DFT results

Li3AlF6 (space group R-3) was studied in GGA-PBEsol, where its volume equals 9.4 Å³/atom.
RbC2O2 (space group I4/mmm) was studied in r²SCAN, where its volume equals 17.8 Å³/atom.
LaCuAl4Si2 (space group P4/mmm) was studied in GGA-PBEsol, where its volume equals 17.7 Å³/atom.
Within r2SCAN+rVV10, K2Na2BaP2 (space group R-3m) is found to have a volume of 28.4 Å³/atom.
Within r²SCAN, ScTaO4 (space group I4_1md) is found to have a volume of 11.9 Å³/atom.
Within GGA-PBE, K2As2P (space group C2/m) is found to have a volume of 32.1 Å³/atom.
Experimentally, Li2ThN2 (P-3) has a volume of 13.11 Å³/atom (diffraction). Li2ThN2 (space group P-3) was studied in r2SCAN+rVV10, where its volume equals 12.9 Å³/atom.
Within r²SCAN, CuBeSe2 (space group P-4m2) is found to have a volume of 18.6 Å³/atom.
Within r²SCAN, AgPbO2 (space group R-3m) is found to have a volume of 14.8 Å³/atom.
Within r2SCAN+rVV10, YOBr2 (space group C2/m) is found to have a volume of 23.4 Å³/atom.
Within r2SCAN+rVV10, Na3RhSn4 (space group P4/mmm) is found to have a volume of 22.3 Å³/atom.
Within r²SCAN, K2TiO3 (space group Cmc21) is found to have a volume of 19.0 Å³/atom.
Within r2SCAN+rVV10, ordered Ba0.5Ca0.5Cl4 (space group C2/m) is found to have a volume of 29.2 Å³/atom.
Within r²SCAN, Ca2ZnBiAs (space group Cmc2_1) is found to have a volume of 26.8 Å³/atom.
Within r²SCAN, TaVOs (space group P3m1) is found to have a volume of 15.0 Å³/atom.
Within r2SCAN+rVV10, Pb2CdO2Cl2 (space group C2/m) is found to have a volume of 21.4 Å³/atom.